DFT results

Compound; Symmetry; System; Method; Remark; Result; experimental value
sapphire (Al₂O₃); -; on the r2SCAN structure; G0W0@PBE; -; theoretical minimum direct band gap 9.19 eV; band gap 8.8 eV (α, 300 K)
rock-salt AgCl; Fm-3m; on the r2SCAN structure; r2SCAN with independent particles and r2SCAN's gap, at 589 nm; -; "refractive index 2.26; birefringence 0.000"; refractive index 2.071 (chlorargyrite, at 589 nm)
sillenite-type Bi₁₂SiO₂₀; -; -; r2SCAN+rVV10; -; cohesive energy 4.33 eV atom⁻¹; -
Cd₂Re₂O₇; Fd3̄m; -; DFT (LDA); -; lattice parameter along the a axis 10.135 Å; a = 10.219 Å (cubic pyrochlore, X-ray diffraction)
Cs₂ZnGe₃Se₈; P2₁2₁2₁; -; vdW-DF2; -; "lattice parameter along the a axis 7.882 Å; cell parameter along the b axis 13.101 Å; lattice constant c 18.448 Å"; a = 7.576, b = 12.619, c = 17.654 Å (293 K, diffraction, on the paper's own axes)
Pb₅S₂I₆; C2/m; -; DFT (PBEsol); -; formation energy from the elements -0.6 eV atom⁻¹; -
half-Heusler HfPdSn; F4̄3m; -; rVV10; -; mean atomic volume 22 Å3/atom; volume 20.83 Å³/atom (diffraction)
CdSiP₂ chalcopyrite; -; -; optB88-vdW; -; "longitudinal wave velocity v_l 5.73 km/s; transverse sound speed c_T 3.16 km/s; Debye temperature 374 K"; Debye temperature 282 K (chalcopyrite)
GdAg₂; I4/mmm; -; PBE+D3; in its own antiferromagnetic order; net magnetic moment μ 0.0 μB/atom; -
beta-GaS; P63/mmc; -; vdW-DF2; -; "elastic stiffness coefficient c33 32.5 GPa; elastic stiffness coefficient c44 4.3 GPa; elastic stiffness coefficient c66 33.5 GPa"; C33 36 GPa, C44 8.1 GPa (β, single crystal, Brillouin scattering), C66 44.3 GPa (Brillouin scattering by Polian et al.)
SbSeI; Pnma; -; r2SCAN0; without LO-TO splitting; maximum zone-center phonon frequency (no LO-TO splitting) 237 cm-1; SbSeI (Pnma): highest zone-centre phonon 207 cm⁻¹ (film, Raman)
rutile MnF₂; -; -; r2SCANh; -; spin magnetic moment of Mn 4.25 Bohr magnetons; ordered moment 5.12 μB (for Mn, neutron powder diffraction)
C54-TiSi₂; -; -; revPBE+D3; -; "elastic stiffness coefficient c33 476 GPa; elastic stiffness coefficient c44 78.5 GPa; elastic stiffness coefficient c66 139 GPa"; -
VOCl; Pmmn; -; DFT (r2SCAN); -; formation energy from the elements -2.2 eV atom⁻¹; formation enthalpy -607 kJ/mol (298.15 K)
beta-NiAl; -; -; r2SCAN+D4; -; formation energy from the elements -0.7 eV atom⁻¹; formation enthalpy -118 kJ/mol
paratellurite (TeO₂); -; -; DFT (PBEsol); -; static relative permittivity 26; static permittivity 23.4 (single crystal, 298 K)